{"compound": "HfGeO4", "space_group": "I-4m2", "system": "(100) surface, 7.7 Å film", "method": "LDA", "remark": "doubtful: it includes the strain energy of another functional's geometry", "surface energy [J/m2]": 1.12}
{"compound": "L21 ScCu2In", "system": "(110) surface, 6.7 Å film", "method": "GGA-PBEsol", "work function [eV]": 4.18}
{"compound": "TaWSi4", "system": "(010) film, about 8 Å thick ({001} on the underlying tetragonal axes)", "method": "GGA-PBEsol", "lattice constant a [Å]": 4.566, "lattice constant b [Å]": 4.569, "mean distance to the nearest neighbour [Å]": 2.534, "height between the outermost atoms [Å]": 6.376}
{"compound": "Ge2SSe", "space_group": "Cm", "system": "(010) surface, 5.8 Å film", "method": "HSEsol", "calculated smallest direct gap [eV]": 1.151, "lab value": "bulk Ge2SSe (alloy, Pnma): smallest direct gap = 1.38 eV (polarised absorption and photoreflectance)"}